First-principles data

Y4PtTe2Se (space group P2/m) | r2SCAN+rVV10 | interband ε2 (3 eV): 7.0 | interband ε2 (5 eV): 9.2
FrAmTe2 (space group R-3m) | r2SCAN+rVV10 | calculated whole band gap of the insulating spin: 2.39 eV
CoF2 (space group Pa-3) | r2SCAN+U | Neel temperature: 10 K | mean field temperature: 29 K | Curie Weiss temperature: -85 K | magnon bandwidth: 9.7 meV [experimental value: CoF2 (P42/mnm): Néel temperature = 38 K (by inelastic neutron scattering, on a powder), Curie-Weiss temperature = -53 K]
Pd6GaGe (space group P4/mmm) | r2SCAN meta-GGA | mean Bader basin volume (Pd): 15.4 Å³ | mean Bader basin volume (Ga): 12.0 Å³ | mean Bader basin volume (Ge): 13.5 Å³
Li3Y2BiSe6 (space group C2/m) | r2SCAN meta-GGA | nearest neighbours (Li–Se): 2.81 Å | nearest neighbours (Y–Se): 2.86 Å | nearest neighbours (Bi–Se): 2.92 Å
In15SnO24 (space group R-3) | r2SCAN meta-GGA | bulk modulus: 166 GPa
NaTlCuBr3 (space group P21/m) | r2SCAN+SOC | valence spin splitting: 0.00 meV | valence spin splitting coefficient α: 0.00 eV Å | conduction spin splitting: 0.00 meV | conduction spin splitting coefficient α: 0.00 eV Å
WMoSe2S2 (space group P3m1) | r2SCAN+rVV10 | distance to the next valence band: 0.10 eV
Ag4AuZn3 (space group Pmm2) | r2SCAN meta-GGA | mean interband ε2 from 800 to 2500 nm: 32
Ba7Au2N2 (space group C2/m) | r2SCAN meta-GGA | volume: 43.9 Å³ per atom
C10H2N4O8Pb3 (space group C2/c) | r2SCAN+rVV10 | elastic constant (C46): 5.6 GPa
Sr4Ni (space group Cmce) | r2SCAN+rVV10 | resistivity times mean free path along worst axis: 60.2 ×10⁻¹⁶ Ω m²
Nb2MnRu (space group Fm-3m) | r2SCAN meta-GGA | absorption of a small sphere in water (400 to 700 nm): 9.4 μm²/μm³ | absorption of a small sphere in water (700 to 1350 nm): 2.8 μm²/μm³
Mg2InNbN4 (space group Pmn21) | HSE06 hybrid DFT | calculated band gap: 3.70 eV
Au4In3Sb (space group Pmm2) | r2SCAN meta-GGA | unscreened plasma energy of free electrons: 6.45 eV | least unscreened plasma energy over polarisations: 5.27 eV | lowest plasmon: 10.67 eV | plasmonic quality −ε1/ε2 at 633 nm: 1.2 | sunlight absorbed by an opaque piece: 19 % | daylight through a 10 nm film: 18 %
Cs2CrAs2 (space group Ibam) | HSE06 hybrid DFT | calculated band gap: 0.00 eV